1. ZrNb2W (P4/mmm): PET-OMat-S (machine-learned potential) lowest optical-branch frequency at the BZ center (negative for an imaginary mode) 107.0 cm^-1
2. BaPt4Al (F-43m, no. 216): PBEsol lowest optical-branch frequency at the BZ center (negative for an imaginary mode) -55.19 cm^-1
3. Ag4ZnCuAl2 (Cmmm, no. 65): PBEsol lowest optical-branch frequency at the BZ center (negative for an imaginary mode) 18.21 cm^-1
4. Fe3Si (Fm-3m, no. 225), -3.6% uniaxial strain along [110]: HSE06 lowest optical-branch frequency at the BZ center (negative for an imaginary mode) 199.6 cm^-1
5. Ti3Co2Cu (P4/mmm), -1.5% biaxial strain in the (001) plane: r2SCAN lowest optical-branch frequency at the BZ center (negative for an imaginary mode) 113.0 cm^-1
6. L12 Pt3Cd: r2SCAN lowest optical-branch frequency at the BZ center (negative for an imaginary mode) 110.9 cm^-1
7. ordered Cd0.75Hg0.25S0.5Se0.5 (R3m, no. 160), +3% biaxial strain in the (10-10) plane, other dimensions held: HSE06 lowest optical-branch frequency at the BZ center (negative for an imaginary mode) 26.44 cm^-1
8. Sn2ZrS2Se4 (P-3m1, no. 164), on the lattice of Sn2TiS2Se4: r2SCAN+rVV10 lowest optical-branch frequency at the BZ center (negative for an imaginary mode) 21.08 cm^-1
9. LaSH (P63/mmc, no. 194): PET-OMat-S (machine-learned potential) lowest optical-branch frequency at the BZ center (negative for an imaginary mode) 92.40 cm^-1
10. Sc3InAlN5 (I4mm): r2SCAN lowest optical-branch frequency at the BZ center (negative for an imaginary mode) -143.0 cm^-1
11. LaScInN3 (Imm2, no. 44): r2SCAN lowest optical-branch frequency at the BZ center (negative for an imaginary mode) 97.07 cm^-1
12. TiSnS2Se2 (P-3m1, no. 164): rev-vdW-DF2 lowest optical-branch frequency at the BZ center (negative for an imaginary mode) 28.06 cm^-1
13. magnesite (MgCO3) (R-3c, no. 167), -0.75% biaxial strain in the (0001) plane: PBEsol lowest optical-branch frequency at the BZ center (negative for an imaginary mode) 213.6 cm^-1, mean phonon thermal conductivity κph at a temperature of 300 K 16.56 W/(m K), basal-plane (⊥ c) lattice thermal conductivity at T = 300 K 16.63 W/(m K), c-axis phonon thermal conductivity κph at T = 300 K 16.42 W/(m K), orientation-averaged phonon thermal conductivity at 300 K for isotopically pure material 16.88 W/(m K) [expt.: unstrained MgCO3 (R-3c): thermal conductivity = 7.32 W/(m K) (polycrystal, 99% dense, 308 K, steady state); unstrained MgCO3 (magnesite, R-3c): thermal conductivity = 5.83 W/(m K) (polycrystal, 298 K), thermal conductivity = 5.84 W/(m K) (293 K)]
14. AsPO2F6 (P-1, no. 2), at 2 GPa: PET-OMAD-S+D3(BJ) (machine-learned potential) lowest optical-branch frequency at the BZ center (negative for an imaginary mode) 51.85 cm^-1
15. B2PSb (P-4m2, no. 115), on the lattice of B2PAs: HSE06 lowest optical-branch frequency at the BZ center (negative for an imaginary mode) 208.5 cm^-1
16. Ca4AsSbO (I4mm, no. 107), +0.8% biaxial strain in the (100) plane: PBEsol lowest optical-branch frequency at the BZ center (negative for an imaginary mode) 86.26 cm^-1